Experimentally, CuBr (P63mc) has a volume of 23.77 Å³/atom (diffraction). Within AM05, β-CuBr is found to have a volume of 22.6 Å³/atom.

Within PBE, TiWSn4 (space group Fdd2) (+3% biaxial strain in the (001) plane) is found to have a volume of 22.9 Å³/atom.

ordered HgTe0.5S0.5 (space group R-3m) was studied in PET-OMat-S (machine-learned potential), where its volume equals 25.4 Å³/atom.

Ti3Nb2Al3 (space group P63/mcm) ((10-10) in-plane biaxial strain of +1.5%) was studied in PET-MAD-S 1.6 (machine-learned potential), where its volume equals 17.7 Å³/atom.